Calculated properties

As1 Au2 Ca2 P1 (No. 8) was studied in TM, where its volume equals 21.4 Å³ per atom.
Within r²SCAN+D3(BJ), Au1 Cd1 Cu1 Ge1 S3 Te1 (No. 1) (at a pressure of 2 GPa) is found to have a volume of 21.9 Å³ per atom.
IrS$_2$ (iridium(IV) sulfide) (No. 136) was studied in PET-MAD-S 1.6 (machine-learned potential), where its volume equals 17.6 Å³ per atom. In the lab, IrS2 (Pnma) shows a volume of 16.54 Å³/atom (diffraction).
Within DFT (PBEsol), YGa3 (Pm-3m) is found to have a volume of 18.6 Å³ per atom.
Within DFT (PBEsol), the mercury tin lead phosphide Hg$_2$SnPbP$_4$ (No. 82) is found to have a volume of 25.8 Å³ per atom.
Within BEEF-vdW, HfS (hafnium monosulfide) (No. 109) (under biaxial strain of -3% in the (001) plane) is found to have a volume of 16.6 Å³ per atom.
Within SevenNet-l3i5 (machine-learned potential), Cs2LiTlCl6 (Fm-3m) (+1% biaxial strain in the (001) plane) is found to have a volume of 30.1 Å³ per atom.
intermetallic YAgZn (No. 187) was studied in optB86b-vdW, where its volume equals 20.7 Å³ per atom.